With r²SCAN, we obtain for Sc3AsSeS [Imm2] a density of states within about 0.2 eV of the Fermi level of 0.452 states/eV per atom.

With GGA-PBEsol, we obtain for Ir3PtPd [R3m] (P = 2.5 GPa) a density of states within about 0.2 eV of the Fermi level of 1.259 states/eV per atom.

Calculations on Mn4Se3S [P-43m] with LDA (remark: not the ground state) yield a density of states within about 0.2 eV of the Fermi level of 0.690 states/eV per atom, a spin polarisation near the Fermi level of -33.07 % and a largest spin moment on one atom of 3.970 μB.

Experimentally, AgNiO2 (2H hexagonal, charge-ordered sqrt3 x sqrt3 cell, P6322) has an ordered moment of 1.522 μB (for Ni, 4 K, neutron powder diffraction). With AM05+SOC, we obtain for AgNiO2 [C2/c] a density of states within about 0.2 eV of the Fermi level of 0.419 states/eV per atom, a largest spin moment on one atom of 0.565 μB and a largest orbital moment on one atom, in size of 0.045 μB.